GaIn₂BSb₄ (space group I4̄2m, No. 121)
functional: PBEsol
min. optical phonon freq. at Γ (imag. as negative): 46.43 cm⁻¹

CdCaC₂O₆ (space group R3̄, No. 148)
functional: PBEsol
atomic volume: 12 Å³/atom

Mo₂LaSiGeC (space group P4mm, No. 99)
functional: r2SCAN
atomic volume: 17 Å³/atom

MnMg₃O₄ (space group Pmmm, No. 47)
functional: SCAN+rVV10
largest atomic spin magnetic moment: 4.451 Bohr magnetons

Co4NiCu3 (space group R-3m), at 2.5 GPa
functional: PET-OMat-S (machine-learned potential)
atomic volume: 11 Å³/atom

TaMoC2 (space group P-6m2), +2.25% shear strain between [0001] and [11-20]
functional: r2SCAN
mean nearest-neighbor separation: 2.197 Å
shortest Ta nearest-neighbour distance: 2.242 Å
maximum first-shell bond length around tantalum: 2.298 Å

Hf4InC2Sb (space group P-6m2), at 5 GPa
functional: WC
calculated band gap: 0.0 eV

BiLa₂Na₂Cl₅ (space group I4/mmm, No. 139)
functional: r²SCAN+D3(BJ)
calculated density: 3.429 g/cm³
mean nearest-neighbor separation: 2.893 Å
lattice parameter along the a axis: 6.194 Å
cell length c: 17.93 Å
⟨d⟩ from the Bi site to its 6 NNs: 3.137 Å

NiCo₂Zr₂ (space group Immm, No. 71), (001) in-plane biaxial strain of +1.6%, no out-of-plane cell relaxation
functional: EAM (force field)
strain energy per atom: 7.564 meV/atom
mean in-plane stress σ∥ (positive = tensile): 4.841 GPa

ZrVSi2O7 (space group C2), no spin
functional: PBEsol
calculated band gap: 0.0 eV

VClBr₃ (space group Pmn2₁, No. 31), under 0.5 GPa pressure
functional: rev-vdW-DF2
magnetic moment per atom: 0.2 μB/atom

SnAu₃Mg₄ (space group R3̄m, No. 166)
functional: SevenNet-l3i5 (machine-learned potential)
formation energy from the elements: -0.5 eV per atom

GaAl4B3P8 (space group Cm)
functional: LDA
remark: doubtful: it includes the strain energy of another functional's geometry
formation energy from the elements: -0.3 eV per atom

Ni2BiSbO8 (space group Imm2)
functional: r2SCAN
formation energy from the elements: -1.1 eV per atom

HfTi2PdNi3P4 (space group Pm), +1% biaxial strain in the (001) plane
functional: HSE06
near-Fermi-level density of states (DOS, window half-width ≈ 0.4 eV): 0.174 states/eV per atom
strain energy per atom: 2.582 meV/atom
mean in-plane stress σ∥ (positive = tensile): 2.930 GPa

CuCd₅O₆ (space group P31m, No. 157)
functional: r2SCAN
atomic volume: 15 Å³/atom

calcium astatide (space group P3̄m1, No. 164)
functional: r²SCAN+D3(BJ)
hole conductivity effective mass (directional harmonic mean): 0.558 m₀

Bi₃Sb₂Se (space group Immm, No. 71)
functional: r²SCAN+SOC
near-Fermi-level density of states (DOS, window half-width ≈ 0.2 eV): 0.464 states/eV per atom

cuprite dicopper oxide, +2.25% [110]/[001] shear strain
functional: r2SCAN
hole conductivity effective mass (directional harmonic mean): 0.419 m₀
strain energy per atom: 0.134 meV/atom
shear component of the stress tensor: 0.149 GPa
measured: unstrained Cu2O (cuprite, Pn-3m): hole mass = 0.58 m_e

CuPd₆Nb (space group Amm2, No. 38), +2% biaxial strain parallel to (010)
functional: PBEsol
near-Fermi-level density of states (DOS, window half-width ≈ 0.4 eV): 0.763 states/eV per atom
strain energy per atom: 12.15 meV/atom
mean in-plane stress σ∥ (positive = tensile): 6.606 GPa

Au₃Co₃Fe (space group Cm, No. 8), -1.5% uniaxial deformation along [100]
functional: HSE06
calculated band gap: 0.0 eV

CrInF6 (space group R-3)
functional: WC
electron effective mass m*: 1.82 m₀

Ta₂BaS₆ (space group C2/m, No. 12), +2% biaxial strain parallel to (100)
functional: HSE06
calculated smallest direct gap: 2.146 eV
hole conductivity effective mass (directional harmonic mean): 0.618 m₀
strain energy per atom: 4.915 meV/atom
mean in-plane stress σ∥ (positive = tensile): 1.477 GPa

AlTi₅ZrP₂ (space group Amm2, No. 38)
functional: HSE06
near-Fermi-level density of states (DOS, window half-width ≈ 0.2 eV): 0.292 states/eV per atom

MnPt₄Fe₅ (space group P4/mmm, No. 123)
functional: HSE06
near-Fermi-level density of states (DOS, window half-width ≈ 0.2 eV): 0.395 states/eV per atom
spin polarization P close to the Fermi level: -50.18 %
largest atomic spin magnetic moment: 3.947 Bohr magnetons

InCu₃AuCo (space group P3m1, No. 156)
functional: PET-OMat-S (machine-learned potential)
atomic volume: 14 Å³/atom

ScZr2In3 (space group Cmmm), -2.4% biaxial strain in the (010) plane
functional: PBEsol
atomic volume: 21 Å³/atom

cubic perovskite FeBaO₃, -1.2% uniaxial deformation along [111]
functional: PBEsol
near-Fermi-level density of states (DOS, window half-width ≈ 0.2 eV): 0.230 states/eV per atom
spin polarization P close to the Fermi level: -22.19 %
largest atomic spin magnetic moment: 2.826 Bohr magnetons
strain energy per atom: 1.784 meV/atom
σ (uniaxial, tension positive): -3.571 GPa

TaLi₇O₆ (space group R3, No. 146), +0.5% biaxial strain parallel to (101̄0)
functional: GLLB-SC
hole conductivity effective mass (directional harmonic mean): 1.381 m₀

Al₅CoTi₂ (space group P4/mmm, No. 123), under 3 GPa pressure
functional: PBEsol
ΔV/V: -2.278 %

Ta5Bi (space group Cmmm)
functional: r2SCAN
calculated density: 16.30 g/cm³
mean nearest-neighbor separation: 2.862 Å
lattice parameter along the a axis: 4.643 Å
unit-cell edge length b: 13.75 Å
cell length c: 3.556 Å
⟨d⟩ from the Ta site to its 12 NNs: 3.026 Å

Mg₃Hg₂S₄Se (space group R3m, No. 160), in the Pb₂Mg₃S₄Se lattice
functional: r2SCAN
calculated smallest direct gap: 0.538 eV